Simulation summary

## CoPdSi2 [Pmc21, no. 26]
PBEsol results
calculated Eg: 0.00 eV

## Sr8Ir4Fe3Co [R3m]
r2SCAN results
calculated Eg: 0.00 eV

## L10 NbIr, -1% strain applied along the [001] axis
GW (G0W0@PBEsol) results
calculated Eg: 0.00 eV
experiment: unstrained NbIr (phase not stated): band gap 0 eV (a metal, no gap)

## WMoS4 [Cmm2]
optB88-vdW results
calculated Eg: 0.92 eV
experiment: WMoS4 (alloy, P63/mmc): band gap 1.4 eV (photoluminescence at ambient conditions)

## L12 PtNi3, FM ordering
r2SCAN results
calculated Eg: 0.00 eV

## SrCaRuH6 [F-43m, no. 216]
HSE06 results
calculated Eg: 3.80 eV

## delafossite CuGaO2 [R-3m, no. 166], +1.5% strain applied along the [11-20] axis
HSE06 results
calculated Eg: 2.38 eV
experiment: unstrained CuGaO2 (R-3m): band gap 2.55 eV (powder, optical absorption)

## Li2CdSiS2Se2 [Cc, no. 9]
HSE06 results
calculated Eg: 3.06 eV